revPBE gives beta-Si3N4 an effective mass of electrons of 0.51 m_0. Measurements on Si3N4 (amorphous) find an electron mass of 0.5 m_e (film, approximate value).
DFT (PBE) predicts that rhombohedral NiCo2RuSi8 (#160) (+2.25% biaxial strain in the (0001) plane, other dimensions held) (remark: doubtful) has an E_strained − E_unstrained of 14.96 meV atom⁻¹.
DFT (r2SCAN) gives rhombohedral Ga3B2Sb5 (#160) a formation enthalpy of 0.15 eV per atom.
DFT (r2SCAN) predicts that Rb2NaAgTi2O6 (C2) (+4.5% shear strain between [001] and [010]) (remark: doubtful: the differences between the cells may be largely numerical noise or rounding) has an effective mass of electrons of 1.04 m_0.
DFT (PBE) gives Y5Si3C (P63/mcm) (+3.6% uniaxial strain along [1-100]) a volume of 22.5 Å3/atom.
BLYP gives rhombohedral Nb2CN (#166) (+1.5% biaxial strain in the (10-10) plane) a D(E) averaged from about 0.2 eV below to about 0.2 eV above EF of 0.319 states/eV per atom and an average vF of 6.942 10⁵ m/s.
DFT (PBEsol) gives Cd3Zn5S8 (P3m1) a formation enthalpy of -0.71 eV per atom.
r2SCAN+rVV10 predicts that trigonal Sc5InN5Sb (#156) (remark: doubtful: it includes the strain energy of another functional's geometry) has a formation enthalpy of -1.45 eV per atom.
DFT (PBEsol) gives tetragonal Ti2CaPbO6 (#123) (remark: doubtful) an effective mass of electrons of 0.60 m_0.
rev-vdW-DF2 gives hexagonal AlN (#187) a calculated smallest valence-to-conduction band gap at the same k-point of 1.798 eV. Measurements on AlN (F-43m) find a smallest direct gap of 5.93 eV (film, spectroscopic ellipsometry).
PET-OMAD-S (machine-learned potential) gives t-HfO2 (-2% biaxial strain in the (001) plane) a volume of 10.5 Å3/atom. Experiment gives unstrained HfO2 (P21/c) a volume of 11.53 Å³/atom (diffraction).
DFT (PBE) predicts that Cu has a volume of 12.0 Å3/atom. In experiments on it, the volume is 11.60 Å³/atom (diffraction).
PBE+U gives NaMnOF3 (P21) a largest local magnetic moment (spin contribution) of 3.170 Bohr magnetons.
PBE+D3(BJ) predicts that tetragonal GaAuS2 (#129) (on the lattice of AuGaSe2) (remark: doubtful) has a D(E) averaged from about 0.2 eV below to about 0.2 eV above EF of 0.273 states/eV per atom.
DFT (r2SCAN) gives orthorhombic AlCuAgPt (#47) (+0.5% uniaxial strain along [010]) a cell parameter a of 3.546 Å, a unit cell dimension b of 3.907 Å, a lattice constant c of 4.160 Å, a theoretical density of 11.34 g/cm³, a mean nearest-neighbour distance of 2.638 Å and a shortest Cu–X distance (X in the first shell) of 2.638 Å.
DFT (PBE) predicts that monoclinic MoZr3C4 (#12) (+3% uniaxial strain along [001]) has a D(E) averaged from about 0.2 eV below to about 0.2 eV above EF of 0.360 states/eV per atom, an E_strained − E_unstrained of 13.50 meV atom⁻¹ and an applied uniaxial stress (σ > 0 for tension) of 11.58 GPa.
optB88-vdW gives Li2TiWO6 (R3) a calculated smallest valence-to-conduction band gap at the same k-point of 2.994 eV.
PET-OMat-S (machine-learned potential) predicts that orthorhombic CoRuTaTi (#47) has a bulk elastic modulus of 207 GPa.
DFT (PBE) predicts that MgZn2Te3 (Imm2) (+3% biaxial strain in the (001) plane, other dimensions held) has an effective mass of electrons of 0.10 m_0.
DFT (PBEsol) predicts that tetragonal GaScP2O8 (#81) (+2% biaxial strain in the (001) plane) has a cell parameter a of 5.275 Å, a lattice constant c of 7.625 Å, a theoretical density of 2.385 g/cm³, a mean nearest-neighbour distance of 1.599 Å, a shortest Sc–X distance (X in the first shell) of 1.953 Å and a longest Sc bond length in the first coordination shell of 1.953 Å.
MACE-MPA-0 (machine-learned potential) predicts that cubic Ag2Na (#227) (at 2.5 GPa) has a polycrystalline longitudinal elastic wave velocity vl of 3.623 km s⁻¹, a polycrystalline shear wave velocity of 1.922 km s⁻¹ and a ΘD (elastic) of 232.5 K. Experiment gives Ag2Na (Fd-3m) at ambient pressure a Debye temperature of 233 K (polycrystal, calorimetric, low-temperature heat capacity).
SevenNet-l3i5 (machine-learned potential) gives Li4PbSiP4 (Amm2) (remark: doubtful: it relaxed to a cell whose proportions differ from the given one's by over 8%; without LO-TO splitting) a highest phonon wavenumber at q = 0 (without LO–TO splitting) of 538 cm⁻¹.
GW (G₀W₀@PBE) gives trigonal AlGaInN3 (#156) (+1.5% biaxial strain in the (0001) plane) a calculated smallest valence-to-conduction band gap at the same k-point of 1.694 eV.
DFT (PBE) gives orthorhombic SrBaF2Cl2 (#74) (-1% uniaxial strain along [010]) a cell parameter a of 6.090 Å, a unit cell dimension b of 6.062 Å, a lattice constant c of 14.44 Å, a theoretical density of 4.161 g/cm³, a mean nearest-neighbour distance of 2.770 Å and a shortest Ba–X distance (X in the first shell) of 2.673 Å.
hybrid DFT (HSE06) predicts that rhombohedral TaAgO3 (#167) (+0.75% uniaxial strain along [0001]) has a calculated smallest valence-to-conduction band gap at the same k-point of 3.259 eV.
DFT (PBEsol) gives rhombohedral Al2Ga3Sb5 (#160) a theoretical density of 5.029 g/cm³, a mean nearest-neighbour distance of 2.651 Å, a cell parameter a of 4.336 Å, a lattice constant c of 53.05 Å and a ⟨dNN⟩ (Sb site, 4-fold coordination) of 2.654 Å.
GW (G₀W₀@LDA) predicts that orthorhombic SnSiO4 (#65) (-1% biaxial strain in the (010) plane) has a calculated smallest valence-to-conduction band gap at the same k-point of 4.603 eV.
HSE06@PBE gives rhombohedral ZrHgN2 (#166) a calculated smallest valence-to-conduction band gap at the same k-point of 1.875 eV.
DFT (PBE) gives hexagonal SnKPBr2 (#187) a volume of 33.6 Å3/atom.
DFT (PBEsol) gives tetragonal Mg2TeS (#115) (remark: without LO-TO splitting) a highest phonon wavenumber at q = 0 (without LO–TO splitting) of 305 cm⁻¹.
DFT (PBEsol) predicts that orthorhombic VBiPb2O6 (#25) (remark: doubtful) has a hole conductivity effective mass (directional harmonic mean) of 1.429 m_0.
PBE0@PBE gives monoclinic GaInPAs (#8) (+1.5% uniaxial strain along [010]) a calculated VBM–CBM gap of 1.76 eV.